Simulation summary

| Crystal | Symmetry | Theory | Result | experiment |
|---|---|---|---|---|
| CeGa6 | P4/nbm | PBE | atomic volume 20.0 A^3/atom | volume 20.07 Å³/atom (diffraction) |
| Ba2ThHfO6 | C2/m | HSE06 | formation energy from the elements -3.43 eV/atom | - |